Simulation summary

Task: estimate the GGA-PBEsol result for NaCl-type ScS.
Answer: V/N 17 Å^3/atom
Measurements on it find a volume of 17.23 Å³/atom (diffraction).

Task: estimate the GGA-PBEsol result for ZnGeCSe [I212121] (+3% biaxial strain parallel to (100)).
Answer: unit-cell parameter a 4.747 Å, length of lattice vector b 5.256 Å, c lattice constant 10.92 Å, mass density 5.583 g/cc, average nearest-neighbor distance 2.119 Å and shortest Ge–neighbor distance in the first coordination shell 1.973 Å

Q: What does HSE06@PBE give for a 2D sheet of CdSn3O4 (uniaxially strained in-plane by +2%, normal to a shortest lattice vector) (remark: doubtful)?
A: The electron affinity (EA) is 2.5 eV.

Q: What does HSE06@PBE give for ordered InGa0.5Al0.5O3 [Cm] (+2.25% [010] uniaxial strain)?
A: The computed lowest direct band-gap energy E_dir is 3.621 eV.

Task: estimate the GGA-PBEsol result for ScIn2GaO6 [R3] (-1.5% biaxial strain in the (10-10) plane).
Answer: c lattice constant 13.96 Å, mass density 6.350 g/cc, average nearest-neighbor distance 2.028 Å, shortest Ga–neighbor distance in the first coordination shell 1.946 Å, maximum first-shell bond length around gallium 2.098 Å and (10-10) out-of-plane strain 1.466 %

Q: What does DFT-LDA give for Ga2NAs [P3m1] (constrained to the Ga2NP lattice)?
A: The density of electronic states g(E) within roughly 0.2 eV on either side of the Fermi level is 0.125 states/eV per atom.

Q: What does GW (G₀W₀@PBE) give for cubic BaF2 [Fm-3m]?
A: The computed lowest direct band-gap energy E_dir is 9.523 eV.
Measurements on it find a smallest direct gap of 11.0 eV (fluorite, single crystal, Γ15-Γ1 interband transition, above exciton peak, reflection spectra).

Task: estimate the TPSS result for MoH [P42/mmc] (constrained to the TiH lattice).
Answer: density of electronic states g(E) within roughly 0.2 eV on either side of the Fermi level 0.667 states/eV per atom and mean Fermi speed 4.311 10⁵ m/s

Q: What does r²SCAN give for a 2D sheet of ordered Ge0.5Sn0.5SSe (-1.2% uniaxial strain along the shortest lattice vector)?
A: The electron affinity (EA) is 5.6 eV.

Q: What does Stillinger-Weber (force field) give for a 2D sheet of MoSeTe (+2.4% in-plane biaxial strain)?
A: The strain-induced change in total energy is 13.59 meV atom⁻¹ and the mean in-plane stress (σxx + σyy)/2 (negative in compression) is 2.522 N/m.

Task: estimate the PET-MAD-S 1.6 (machine-learned potential) result for ordered Hf0.5Zr0.5 [P-6m2] (+2% biaxial strain parallel to (0001)).
Answer: strain-induced change in total energy 11.29 meV atom⁻¹ and average in-plane normal stress (+ tensile, − compressive) 3.812 GPa

Q: What does r²SCAN give for LiMoN2 [R3m]?
A: The computed bandgap energy is 0.0 eV.

Task: estimate the GGA-PBE result for SrPbSn2O6 [P4/mmm] (remark: doubtful).
Answer: mh* (harmonic average over directions) 1.341 m_e

Task: estimate the GGA-PBEsol result for AuCo4In3 [P-6m2].
Answer: net magnetization 0.9 μB per atom

Q: What does DFT-LDA give for ordered Sc0.4In0.4Ga0.2N [R3m] ((0001) biaxial strain, ε∥ = +1%, ε⊥ = 0)?
A: The computed bandgap energy is 0.9 eV.

Task: estimate the LAK result for YAl3O6 [R3] (on the lattice of ScAl3O6).
Answer: computed lowest direct band-gap energy E_dir 6.572 eV

Q: What does GGA-PBEsol give for ordered In0.5GaAl0.5O3 [R3]?
A: The V/N is 10 Å^3/atom.

Task: estimate the GGA-PBEsol result for Y2ScAlO6 [P-6m2] (P = 1.5 GPa).
Answer: static εr 18

Task: estimate the GGA-PBEsol result for Ba2ScNbO6 [Amm2].
Answer: V/N 14 Å^3/atom

Task: estimate the GGA-PBE result for CsCu3O2 [P-3m1] (remark: without LO-TO splitting).
Answer: highest optical phonon frequency at Γ 593 1/cm

Task: estimate the optB88-vdW result for Ge2Sc2Te5 [P-3m1] (P-3m1-type order, 0% pairs of dissimilar atoms).
Answer: computed bandgap energy 0.0 eV

Q: What does GGA-PBE give for PbSiCSe [R3m] (P = 2 GPa) (remark: doubtful)?
A: The mh* (harmonic average over directions) is 0.576 m_e.

Task: estimate the PET-MAD-S 1.6 (machine-learned potential) result for Li3AuB4C4 [P2/m].
Answer: formation energy per atom -0.2 eV atom⁻¹

Task: estimate the GGA-PBEsol result for Lu2F3Cl3 [P-6m2].
Answer: lowest optical phonon frequency at Γ (imaginary shown as negative) -143.7 1/cm